As measured, LiNbO3 (R3c) has a volume of 10.62 Å³/atom (diffraction). According to SevenNet-l3i5+D3(BJ) (machine-learned potential), LiNbO3 (lithium niobium oxide) [C2/m, no. 12] has a V/N of 12.0 Å³/atom.
At the DFT-PBE level, AuCuPb4Sn4 intermetallic [C2, no. 5] ((001) plane strained biaxially by +2%) shows an average DOS within approximately ±0.2 eV of the Fermi level of 0.496 states/eV per atom, an E_strain of 4.371 meV per atom and a ⟨σ∥⟩ (tension positive) of 1.266 GPa.
According to PBE+D3, InAs (indium arsenide) [Cmcm, no. 63] has an average DOS within approximately ±0.4 eV of the Fermi level of 0.397 states/eV per atom and a total-energy difference E − E_P4/mmm of -190.1 meV per atom.
At the PET-OMAD-S (machine-learned potential) level, ordered Si0.5Ge0.25Sn0.25 [P3m1, no. 156] (uniaxial strain ε = -2.25% along [1-100]) shows a V/N of 23.6 Å³/atom.
According to PET-OMAD-S (machine-learned potential), NbSiAs [P4/nmm] (remark: without LO-TO splitting) has a highest optical phonon frequency at Γ of 410 cm-1.
At the DFT-r2SCAN level, Y3GaO6 (yttrium gallium oxide) [R3, no. 146] shows an average electron effective mass of 0.48 m0.
At the HSE06@PBE level, Cs3AgO (cesium silver oxide) [P6_3/mmc, no. 194] (-3% biaxial strain parallel to (10-10), zero out-of-plane strain) shows a calculated smallest direct gap of 2.571 eV.
At the DFT-PBEsol level, β-quartz SiO2 ((0001) plane strained biaxially by +1.5%) (remark: doubtful) shows a direction-averaged hole mass mh (harmonic mean) of 2.446 m0.
At the DFT-PBE level, SnGe6SeTe6 [Cm, no. 8] (uniaxial [100] strain of +4.5%, laterally clamped) shows a calculated smallest direct gap of 0.508 eV.
According to r2SCAN+D3(BJ), CdI2 [P42/nmc] (on the lattice of HgI2) has an average electron effective mass of 0.26 m0.
In the lab, Cd0.5Zn0.5Se (alloy, F-43m) shows a band gap of 2.1 eV (experimental value quoted from Adachi's 2009 compilation). At the GW (G₀W₀@PBE) level, ordered Cd0.5Zn0.5Se [R3m, no. 160] shows a calculated energy gap of 1.55 eV.
At the DFT-r2SCAN level, KLaZr2O6 (potassium lanthanum zirconium oxide) [I-42m, no. 121] ((001) plane strained biaxially by -1.2%) shows an a of 5.677 angstrom, a c-axis length of 8.486 angstrom, a volumetric mass density of 5.542 g/cm³, an average nearest-neighbor distance of 2.193 angstrom, a distance from potassium to the closest atom in its first coordination shell of 2.774 angstrom and a largest K–ligand distance in the first coordination shell of 3.544 angstrom.
According to GFN1-xTB (tight binding), hexagonal-diamond Ge (+4.5% shear, axes [1-100] and [0001]) has an E_strain of 4.148 meV per atom and a shear stress of 1.219 GPa.
According to AM05, ordered Ge0.75Sn0.25O2 [P2/m, no. 10] has a calculated energy gap of 1.31 eV.
At the PBE+D3(BJ) level, Hf2SnS6 (hafnium tin sulfide) [P-3m1, no. 164] (at the lattice parameters of Hf2SnSe6) shows an average nearest-neighbor distance of 2.587 angstrom and an average S-site bond length (3 nearest neighbors) of 2.587 angstrom.
At the SevenNet-l3i5 (machine-learned potential) level, CrNbO4 (chromium niobium oxide) [I-4m2, no. 119] ((110) plane strained biaxially by +0.5%) shows a V/N of 12.7 Å³/atom.
According to DFT-PBEsol, GaAl2As3 (gallium aluminum arsenide) [I-4m2, no. 119] (uniaxial strain ε = +2% along [001]) has a V/N of 23.0 Å³/atom.
According to DFT-PBEsol, YSc2In2N5 (yttrium scandium indium nitride) [R-3m, no. 166] ((11-20) plane strained biaxially by -0.5%) has a calculated energy gap of 1.27 eV.
According to PBE+D3, BrF3 [Cmc2_1, no. 36] ((001) plane strained biaxially by +1%) has an average electron effective mass of 1.53 m0.
According to DFT-PBE, SnSiGe2 [P3m1] (-1.2% uniaxial strain along [11-20]) has an E_strain of 1.200 meV per atom and a uniaxial stress (tension positive) of -1.181 GPa.
According to DFT (LDA), Li2NbOF5 [P3_1, no. 144] (remark: doubtful: it includes the strain energy of another functional's geometry) has a ΔEf of -3.23 eV/atom.
At the PET-MAD-S 1.6 (machine-learned potential) level, SnAsBr [P3m1, no. 156] (remark: doubtful: it includes the strain energy of another functional's geometry) shows a ΔEf of -0.25 eV/atom.
According to DFT-PBEsol, ScNbO4 [I-4m2] has an a of 3.925 angstrom, a c-axis length of 10.14 angstrom, a volumetric mass density of 4.293 g/cm³ and an average nearest-neighbor distance of 1.986 angstrom.
Experiment gives ZrTe (P63/mmc) a volume of 22.49 Å³/atom (diffraction). According to DFT (LDA), NiAs-type ZrTe [P6_3/mmc, no. 194] has a V/N of 22.8 Å³/atom.